First-principles data

[rVV10] HgSnSeTe in P4/mmm, No. 123 (remark: without LO-TO splitting): highest optical phonon frequency at Γ = 103 cm-1
[SevenNet-l3i5 (machine-learned potential)] Nb5W4Ta in P4/mmm, No. 123 (remark: without LO-TO splitting): highest optical phonon frequency at Γ = 215 cm-1
[WC] RhCuAl2 in P4/mmm (remark: without LO-TO splitting): highest optical phonon frequency at Γ = 373 cm-1
[DFT-PBEsol] CuZrN2 in P3m1, No. 156 (remark: without LO-TO splitting): highest optical phonon frequency at Γ = 633 cm-1
[PET-OMat-S (machine-learned potential)] Ta2As2P in Cm (remark: without LO-TO splitting): highest optical phonon frequency at Γ = 395 cm-1
[WC] LiAlC4N4 in P-43m, No. 215 (remark: without LO-TO splitting): highest optical phonon frequency at Γ = 2235 cm-1
[PET-MAD-S 1.6 (machine-learned potential)] Ag4HF3 in Pm-3m (remark: without LO-TO splitting): highest optical phonon frequency at Γ = 254 cm-1
[PET-OMat-S (machine-learned potential)] BeZn4S5 in R3m, No. 160 (remark: without LO-TO splitting): highest optical phonon frequency at Γ = 583 cm-1
[r²SCAN+D3(BJ)] Cl in Cmce, No. 64 (remark: without LO-TO splitting): highest optical phonon frequency at Γ = 504 cm-1 [experiment: highest zone-centre phonon = 540 cm⁻¹ (15 K, Raman spectroscopy)]
[r²SCAN+D3(BJ)] C14H4S12 in P-1, No. 2, at 4 gigapascals (remark: without LO-TO splitting): highest optical phonon frequency at Γ = 3193 cm-1
[BLYP] CrFe3 in P-6m2, No. 187 (remark: without LO-TO splitting): highest optical phonon frequency at Γ = 313 cm-1
[BEEF-vdW] TaW2Co in Fm-3m, No. 225 (remark: not the ground state; without LO-TO splitting): highest optical phonon frequency at Γ = 202 cm-1
[PET-MAD-S 1.6+D3(BJ) (machine-learned potential)] HgMg3S3Te in P3m1 (remark: without LO-TO splitting): highest optical phonon frequency at Γ = 391 cm-1
[DFT-PBEsol] W2MoCo2Si4 in P3m1 (remark: without LO-TO splitting): highest optical phonon frequency at Γ = 366 cm-1
[DFT-PBEsol] CdV2O4 in Cmcm, No. 63 (remark: not the ground state; without LO-TO splitting): highest optical phonon frequency at Γ = 643 cm-1
[MACE-MPA-0 (machine-learned potential)] Li2AlGaSSe3 in P1, No. 1 (remark: without LO-TO splitting): highest optical phonon frequency at Γ = 383 cm-1